Crystal & Space group & Case & Functional & Result & measured \\
\hline
BeAg₂SiSe₄ & I4̄, No. 82 & - & r²SCAN & a 5.907 Å; c-axis lattice parameter 10.24 Å; calculated density 5.285 g/cm^3; average nearest-neighbour interatomic distance 2.354 Å; average bond length from Ag to its 4 closest atoms 2.660 Å & - \\
GaAl2As3 & Pmn21 & - & HSE & calculated direct band gap 2.052 eV & - \\
BaZnAlSi$_2$ & #119 & - & GGA-PBEsol & resistivity ρ at 300 K 39.3 micro-ohm cm & - \\
ZnCd2 & Fm-3m & - & PET-OMat-S (machine-learned potential) & G$_{VRH}$ 7.68 GPa; VRH Young's modulus 21.78 GPa; elastic stiffness coefficient c$_{11}$ 53.11 GPa; elastic stiffness coefficient c$_{12}$ 39.83 GPa; elastic stiffness coefficient c$_{44}$ 8.46 GPa; Poisson's ratio from the Hill-averaged bulk and shear moduli 0.418 & - \\
BeAg2PbO4 & I-4 & - & optB88-vdW & density of states within about 0.2 eV of the Fermi energy 0.435 states/eV per atom & - \\
PdZn2 & P-3m1 & - & HSE & calculated bandgap 0.00 eV & - \\
MgHfIr$_2$ & #225 & - & LAK & volume per atom 16.3 Å³/atom & - \\
ZnO & F-43m & -2.4% uniaxial strain along [001] & Tersoff (force field) & volume per atom 11.7 Å³/atom & unstrained ZnO (P63mc): volume 11.90 Å³/atom (293 K, diffraction) \\